Calculated properties

Compound  Symmetry  System  Theory  Result  measured
AlGa₂Li₃O₆  C2/m, #12  -  DFT (PBEsol)  lattice parameter a 4.987 angstrom; lattice parameter b 8.638 angstrom; unit-cell parameter c 5.064 angstrom; ρ 4.566 g/cm³; average nearest-neighbor distance 1.985 angstrom; conventional unit cell angle β 109.2 deg  -
TaSSe  P63mc  neutral Ta vacancy, 24-atom cell, from the pure elements  PBE+D3(BJ)  E_form 4.6 eV  -
WGeSi  P4/mmm, #123  (110)-oriented surface, d_slab = 4.6 Å  DFT (PBEsol)  average nearest-neighbor distance 2.569 angstrom; slab thickness between the outermost nuclei 3.084 angstrom; shortest interatomic distance 2.518 angstrom  -
cubic gallium(III) phosphide  -  (110)-oriented surface, d_slab = 7.8 Å  PBE0@PBE  ionization potential 6.2 eV  ionisation energy 6.01 eV ((110) face)
Ti₂CN  P4/mmm, #123  (110)-oriented surface, d_slab = 10.6 Å  DFT (PBEsol)  DOS within ~0.2 eV of E_F 0.316 states/eV per atom  -
Sb₂SeTe₂  P1, #1  -  PBE+D3(BJ)  lattice parameter a 4.192 angstrom; lattice parameter b 10.11 angstrom; unit-cell parameter c 11.08 angstrom  -
Bi₂S₂Se  P2/m, #10  -  PBE+D3(BJ)  ρ 7.080 g/cm³; average nearest-neighbor distance 2.799 angstrom; lattice parameter a 7.008 angstrom; lattice parameter b 4.050 angstrom; unit-cell parameter c 9.546 angstrom; conventional unit cell angle β 103.7 deg  -
LiGeNbO5  Pnma  -  DFT (PBE)  E_form -2.3 eV atom⁻¹  -